Computed values

tetragonal SrRuO<sub>3</sub> (space group I4/mcm), uniaxial [100] strain of -1.2% by r²SCAN => volume 12.1 Å³/atom; vs experiment: unstrained SrRuO3 (Pnma): volume 12.08 Å³/atom (diffraction)
Sb (space group Pm-3m), under 1 GPa pressure by GGA-PBE => mean Fermi velocity 15.97 10⁵ m/s
MoGaAs (molybdenum gallium arsenide) (space group I4mm) by PET-OMAD-S (machine-learned potential) => shear modulus (Hill average) 124.0 GPa, Young's modulus (Hill average) 294.4 GPa, elastic constant C11 302.6 GPa, elastic constant C12 113.4 GPa, elastic constant C13 70.14 GPa, elastic constant C33 303.3 GPa
ScInN2 (space group C2/m), -1% biaxial strain in the (001) plane by GGA-PBEsol => calculated smallest direct gap 1.503 eV
SiGeO<sub>4</sub> (space group P1), P1-type order, 50% pairs of dissimilar atoms by HSE06@PBE => calculated band gap 6.08 eV
ZrHf<sub>4</sub>N<sub>5</sub> (zirconium hafnium nitride) (space group I4/mmm) by PET-OMat-S (machine-learned potential) => energy of formation -1.81 eV/atom
In<sub>2</sub>SbBi (space group P4mm), +2.4% (110) biaxial strain by LDA => mean in-plane stress, positive in tension 1.297 GPa
CsCl-type PdMn, +1.5% (110) biaxial strain by GGA-PBEsol => net moment 0.00 μB/atom
ZnCr<sub>2</sub>O<sub>4</sub> (zinc chromium oxide) (space group I4<sub>1</sub>/amd) by GGA-PBE => hole mass (harmonic mean over directions) 2.359 m_e, largest spin moment on one atom 2.522 μB
HfPtS2Se2, sheet, +3.2% biaxial strain in its plane by LDA (remark: doubtful) => hole mass (harmonic mean over directions) 0.373 m_e
Co<sub>2</sub>MoAl intermetallic (space group Fm-3m) by PET-OMat-S (machine-learned potential) => energy of formation -0.20 eV/atom
CsPbI<sub>3</sub> (cesium lead iodide) (space group Pm-3m), under 2 GPa pressure by GGA-PBE => mean electron mass 0.14 m_e
PdSe (palladium selenide) (space group Fm-3m) by r²SCAN => density of states within about 0.2 eV of the Fermi level 0.562 states/eV per atom, mean Fermi velocity 9.522 10⁵ m/s, energy relative to the P42/m structure 138.9 meV/atom
Ba2AlTaO6 (space group P4/mmm) by r²SCAN => calculated band gap 1.28 eV
Li2AuAl3O6 (space group C2/m) by GGA-PBE => mean distance from the Au site to its 2 nearest neighbours 2.003 Å
Sr<sub>2</sub>GaPN<sub>4</sub> (space group P4mm) by PET-OMat-S (machine-learned potential) => energy of formation -0.50 eV/atom